At the HSE06 level, H₂Mn₂O₃ (No. 164) (remark: not the ground state) shows a theoretical bandgap of 1.9 eV. According to PBEsol, Ru5Sn2Si (Fmmm) (on the lattice of Fe5Sn2Si) has a theoretical bandgap of 0.0 eV. At the SCAN level, TaRh (No. 166) shows a theoretical bandgap of 0.0 eV. As measured, TaRh (phase not stated) has a band gap of 0 eV (a metal, no gap). According to r2SCAN+rVV10, Ba₂PdTe (No. 166) has a theoretical bandgap of 0.9 eV. According to HSE06, LaLu₂NbO₇ (No. 63) has a theoretical bandgap of 4.4 eV. According to HSE06, Hg₇Se₆Te (No. 160) (at 1.5 GPa) has a theoretical bandgap of 0.0 eV. At the HSE06 level, Nb₃Al (No. 123) shows a theoretical bandgap of 0.0 eV. Experiment gives Nb3Al (Pm-3n) a band gap of 0 eV (a metal, no gap). According to M08-HX, MgHg₃S₂Se₂ (No. 42) has a theoretical bandgap of 3.2 eV. At the PBEsol+DMFT level, CoPb₈ (No. 189) shows a theoretical bandgap of 0.0 eV. At the HSE06+D3 level, AlPSiS (No. 156) shows a theoretical bandgap of 1.9 eV. According to PBEsol+SOC, Y2Mn3RuSi4 (P-4m2) has a theoretical bandgap of 0.0 eV. According to PBEsol, Pd₂Pt₆Si (No. 71) (-1.5% [010] uniaxial strain, lateral dimensions fixed) has a theoretical bandgap of 0.0 eV. At the AM05 level, MgLaPt (No. 12) (at 2 GPa) shows a theoretical bandgap of 0.0 eV. According to HSE06+D3(BJ), VMo₃S₇Se (No. 8) (under uniaxial strain of -3% in the [001] direction) has a theoretical bandgap of 0.0 eV. According to r2SCAN, In₂BSbAs₂ (No. 44) (under uniaxial strain of +1% in the [100] direction) has a theoretical bandgap of 0.0 eV. At the HSE06 level, MnFe₈Ni₃ (No. 47) (at 10 GPa) shows a theoretical bandgap of 0.0 eV. At the HSE06 level, Cd₂MgS₃ (No. 139) shows a theoretical bandgap of 1.6 eV. According to r2SCAN, In5B2P5As2 (Imm2) (remark: doubtful: the gap is so narrow that the bands may be crossed or inverted) has a theoretical bandgap of 0.1 eV. At the HSE06 level, LuV2 (P6/mmm) shows a theoretical bandgap of 0.0 eV. According to TASK, Pb₂Si₇C (No. 160) has a theoretical bandgap of 0.0 eV. According to HSE06, TmCuGe (No. 186) (under uniaxial strain of +2.4% in the [112̄0] direction) has a theoretical bandgap of 0.0 eV. At the HSE06 level, trirutile-type MgBi₂O₆ (under uniaxial strain of +3% in the [110] direction) shows a theoretical bandgap of 1.0 eV. Experimentally, unstrained MgBi2O6 (P42/mnm) has a band gap of 1.8 eV (powder, optical band gap). At the LDA level, Te₂O₃F₂ (No. 2) (+3.6% [100] uniaxial strain, lateral dimensions fixed) shows a theoretical bandgap of 3.4 eV. At the HSE06 level, Mg₇NiO₈ (No. 123) shows a theoretical bandgap of 3.5 eV.